DFT results

According to r2SCAN, the silver scandium vanadium oxide AgScV$_2$O$_7$ in C2, monoclinic has a frequency of the strongest Raman-active phonon of 434 1/cm, an integrated intensity of the strongest Raman line as a percentage of the total of 16, a scattering efficiency per unit path length and solid angle of the strongest Raman peak of 460 ×10⁻⁹ per cm per sr, a Raman scattering efficiency integrated over the whole spectrum of 2900 ×10⁻⁹ per cm per sr and an average electronic dielectric constant of 4.59.

Experiment gives SiC (P63mc) an electronic permittivity of 6.51 (in the basal plane, long-wavelength limit of Cauchy fit to measured indices). At the r2SCAN level, 2H-SiC in P63mc shows a frequency of the strongest Raman-active phonon of 773 1/cm, an integrated intensity of the strongest Raman line as a percentage of the total of 50, a scattering efficiency per unit path length and solid angle of the strongest Raman peak of 74 ×10⁻⁹ per cm per sr, a Raman scattering efficiency integrated over the whole spectrum of 150 ×10⁻⁹ per cm per sr and an average electronic dielectric constant of 6.59.

According to r2SCAN, Al$_5$As$_3$S$_3$ in Pmm2, orthorhombic has a frequency of the strongest Raman-active phonon of 141 1/cm, an integrated intensity of the strongest Raman line as a percentage of the total of 52, a scattering efficiency per unit path length and solid angle of the strongest Raman peak of 810 ×10⁻⁹ per cm per sr, a Raman scattering efficiency integrated over the whole spectrum of 1600 ×10⁻⁹ per cm per sr and an average electronic dielectric constant of 6.05.

At the r2SCAN level, topaz (Al$_2$SiO$_4$F$_2$) shows a frequency of the strongest Raman-active phonon of 925 1/cm, an integrated intensity of the strongest Raman line as a percentage of the total of 20, a scattering efficiency per unit path length and solid angle of the strongest Raman peak of 6.3 ×10⁻⁹ per cm per sr, a Raman scattering efficiency integrated over the whole spectrum of 31 ×10⁻⁹ per cm per sr and an average electronic dielectric constant of 2.58.

At the r2SCAN+rVV10 and r2SCAN level, MgCdTe2 in Cm shows a frequency of the strongest Raman-active phonon of 58 1/cm, an integrated intensity of the strongest Raman line as a percentage of the total of 39, a scattering efficiency per unit path length and solid angle of the strongest Raman peak of 180 ×10⁻⁹ per cm per sr, a Raman scattering efficiency integrated over the whole spectrum of 460 ×10⁻⁹ per cm per sr and an average electronic dielectric constant of 6.04.

According to r2SCAN, half-Heusler HfNiSn in F-43m, cubic has a frequency of the strongest Raman-active phonon of 172 1/cm, an integrated intensity of the strongest Raman line as a percentage of the total of 74, a scattering efficiency per unit path length and solid angle of the strongest Raman peak of 4600 ×10⁻⁹ per cm per sr, a Raman scattering efficiency integrated over the whole spectrum of 6200 ×10⁻⁹ per cm per sr and an average electronic dielectric constant of 18.42.

At the r2SCAN level, the strontium hafnium oxide Sr$_2$Hf$_3$O$_8$ in C2/m, monoclinic shows a frequency of the strongest Raman-active phonon of 649 1/cm, an integrated intensity of the strongest Raman line as a percentage of the total of 18, a scattering efficiency per unit path length and solid angle of the strongest Raman peak of 39 ×10⁻⁹ per cm per sr, a Raman scattering efficiency integrated over the whole spectrum of 220 ×10⁻⁹ per cm per sr and an average electronic dielectric constant of 3.53.

At the r2SCAN level, the strontium magnesium gallium nitride SrMg$_2$Ga$_2$N$_4$ in Cm, monoclinic shows a frequency of the strongest Raman-active phonon of 450 1/cm, an integrated intensity of the strongest Raman line as a percentage of the total of 17, a scattering efficiency per unit path length and solid angle of the strongest Raman peak of 120 ×10⁻⁹ per cm per sr, a Raman scattering efficiency integrated over the whole spectrum of 710 ×10⁻⁹ per cm per sr and an average electronic dielectric constant of 5.47.

According to r2SCAN, the sodium calcium aluminum fluoride Na$_2$Ca$_3$Al$_2$F$_{14}$ in I2$_1$3, cubic has a frequency of the strongest Raman-active phonon of 542 1/cm, an integrated intensity of the strongest Raman line as a percentage of the total of 25, a scattering efficiency per unit path length and solid angle of the strongest Raman peak of 4.8 ×10⁻⁹ per cm per sr, a Raman scattering efficiency integrated over the whole spectrum of 19 ×10⁻⁹ per cm per sr and an average electronic dielectric constant of 1.98.

At the r2SCAN+rVV10 and r2SCAN level, the magnesium zinc selenide MgZnSe$_2$ in R3m, rhombohedral shows a frequency of the strongest Raman-active phonon of 54 1/cm, an integrated intensity of the strongest Raman line as a percentage of the total of 64, a scattering efficiency per unit path length and solid angle of the strongest Raman peak of 89 ×10⁻⁹ per cm per sr, a Raman scattering efficiency integrated over the whole spectrum of 140 ×10⁻⁹ per cm per sr and an average electronic dielectric constant of 5.26.

According to r2SCAN, hexagonal MgB$_2$ (remark: In frozen waves, with the same functional and other k-points, the mode nearest to the one at 526 cm⁻¹ lies at 547, so that frequency is doubtful) has a frequency of the strongest Raman-active phonon of 526 1/cm.

At the r2SCAN level, LaCu$_2$ intermetallic in P6/mmm, hexagonal shows a frequency of the strongest Raman-active phonon of 183 1/cm.

At the r2SCAN+rVV10 and r2SCAN level, C$_2$H$_6$KN$_4$O$_4$P in Fdd2, orthorhombic shows a frequency of the strongest Raman-active phonon of 3343 1/cm, an integrated intensity of the strongest Raman line as a percentage of the total of 17, a scattering efficiency per unit path length and solid angle of the strongest Raman peak of 72 ×10⁻⁹ per cm per sr, a Raman scattering efficiency integrated over the whole spectrum of 420 ×10⁻⁹ per cm per sr and an average electronic dielectric constant of 2.55.

At the r2SCAN+rVV10 and r2SCAN level, the cesium bismuth oxide Cs$_3$BiO$_3$ in P2$_1$3, cubic shows a frequency of the strongest Raman-active phonon of 512 1/cm, an integrated intensity of the strongest Raman line as a percentage of the total of 32, a scattering efficiency per unit path length and solid angle of the strongest Raman peak of 200 ×10⁻⁹ per cm per sr, a Raman scattering efficiency integrated over the whole spectrum of 620 ×10⁻⁹ per cm per sr and an average electronic dielectric constant of 3.38.

According to r2SCAN+rVV10 and r2SCAN, B$_2$S$_3$ in P2$_1$/c, monoclinic has a frequency of the strongest Raman-active phonon of 72 1/cm, an integrated intensity of the strongest Raman line as a percentage of the total of 19, a scattering efficiency per unit path length and solid angle of the strongest Raman peak of 300 ×10⁻⁹ per cm per sr, a Raman scattering efficiency integrated over the whole spectrum of 1600 ×10⁻⁹ per cm per sr and an average electronic dielectric constant of 4.45.